| Crystal | Symmetry | Case | measured | Functional | Remark | Result |
|---|---|---|---|---|---|---|
| orthorhombic ordered Sn0.5Si0.5O2 | Cmmm | ε_biax = +0.5% in the (001) plane | - | GGA-PBEsol | - | calculated smallest direct gap 1.991 eV |
| hexagonal Cr2SbTe | P-6m2 | ε_biax = -1.2% in the (0001) plane | - | LDA | - | density of states within about 0.2 eV of the Fermi level 0.608 states/eV per atom; mean Fermi velocity 3.349 10⁵ m/s; spin polarisation near the Fermi level 31.16 %; largest spin moment on one atom 3.150 μB |
| tetragonal Fe2Cr2C | P4/mmm | - | - | r²SCAN | doubtful: it includes the strain energy of another functional's geometry | energy of formation 0.5 eV per atom |
| wurtzite GaAs | - | ε_biax = +1.5% in the (0001) plane | - | GGA-PBE | - | lowest optical phonon at the zone centre (negative if imaginary) 53.02 cm⁻¹ |
| monoclinic ordered Mg0.5Zn0.5SiN2 | Pc | ε_biax = +2% in the (001) plane | - | PBE+D3 | - | calculated smallest direct gap 3.649 eV |
| tetragonal ordered Zn0.5Cd0.5Te | P-4m2 | ε_biax = +2.4% in the (001) plane | - | PBEsol+D3(BJ)+U | - | volume 30 Å³ per atom |
| KSc2AgSe4 | P2/m | - | - | GGA-PBEsol | doubtful | mean electron mass 0.60 electron masses |
| Co | Im-3m | - | a = 2.82 Å (bcc); Co (α): density = 8.9 g/cm³ (293 K) | GGA-PBEsol | - | density 9.255 g/cm³; mean distance to the nearest neighbour 2.395 Å; lattice constant a 2.765 Å; mean distance from the Co site to its 8 nearest neighbours 2.395 Å |
| orthorhombic Cd4PTe2Br | Pmm2 | - | - | optB88-vdW | doubtful: the gap is so narrow that the bands may be crossed or inverted | calculated band gap 0.1 eV |
| orthorhombic Nb2CN | Pmm2 | - | - | GGA-PBE | without LO-TO splitting | top optical phonon 600 cm⁻¹ |
| tetragonal Al4Cu3Ti7 | P4mm | - | - | MACE-MPA-0 (machine-learned potential) | - | shear modulus (Hill average) 54.37 GPa; Young's modulus (Hill average) 142.3 GPa; elastic constant C11 181.7 GPa; elastic constant C12 78.83 GPa; elastic constant C13 108.6 GPa; elastic constant C33 161.3 GPa |
| SnO | - | isolated sheet, uniaxial Δa/a_0 = +4.8%, with a the shortest lattice vector | - | GGA-PBE | - | hole mass (harmonic mean over directions) 2.080 m_e; energy relative to the unstrained cell -0.295 meV/atom; uniaxial stress, positive in tension 0.006 N/m |
| ζ-Zn13Fe | - | ε_biax = +2% in the (001) plane | - | GGA-PBE | - | density of states within about 0.4 eV of the Fermi level 0.318 states/eV per atom; spin polarisation near the Fermi level -11.31 %; largest spin moment on one atom 0.751 μB; mean in-plane stress, positive in tension 2.608 GPa |
| α-quartz SiO2 | P3_221 | ε_[11-20] = +1%, uniaxial | - | Vashishta (force field) | - | energy relative to the unstrained cell 0.227 meV/atom; uniaxial stress, positive in tension 0.565 GPa |
| cubic HfO2 | Fm-3m | - | HfO2 (P21/c): Debye temperature = 484 K (polycrystal, from elastic constants, from sonic-resonance elastic moduli); HfO2 (phase not stated): Poisson's ratio = 0.2 | GGA-PBEsol | - | Poisson's ratio (Hill average) 0.308; longitudinal speed of sound in a polycrystal 6.204 km/s; transverse speed of sound in a polycrystal 3.265 km/s; elastic Debye temperature 493.4 K |
| rhombohedral Mo2PS2 | R-3m | under 3 GPa pressure | - | PBE+D3(BJ) | - | calculated band gap 0.0 eV |